DFT results

Gd211 in Pnma, No. 62
functional: r2SCAN
a: 12.281 Å
b: 5.721 Å
c-axis lattice parameter: 7.239 Å
experimental value: a = 12.321, b = 5.724, c = 7.226 Å (diffraction, on the paper's own axes)

cesium cadmium gold sulfide (CsCdAuS₂) in Cmme, No. 67
functional: PBEsol
a: 6.554 Å
b: 13.798 Å
c-axis lattice parameter: 6.078 Å
experimental value: a = 6.583, b = 14.055, c = 6.037 Å (diffraction, on the paper's own axes)

orthorhombic alpha-copper thiocyanate
functional: vdW-DF3-opt2
a: 6.566 Å
b: 11.004 Å
c-axis lattice parameter: 7.129 Å
experimental value: a = 6.662, b = 10.994, c = 7.224 Å (diffraction, on the paper's own axes)

rock-salt lanthanum antimonide
functional: B3LYP
a: 6.636 Å
experimental value: a = 6.47 Å (rock-salt)

yttrium hexaboride in Pm3̄m, No. 221
functional: r2SCAN0
a: 4.077 Å
experimental value: a = 4.1 Å (CaB6 type, polycrystal, Y-rich phase boundary)

pyrochlore lanthanum zirconate
functional: PBE+D3
a: 10.794 Å
experimental value: a = 10.807 Å (polycrystal, X-ray diffraction)

tetraiodosilane in Pa3̄, No. 205
functional: r2SCAN
a: 12.291 Å
experimental value: a = 11.99 Å (cubic, X-ray diffraction)

L12 In₃Tm
functional: revPBE+D3
a: 4.539 Å
experimental value: a = 4.455 Å (diffraction)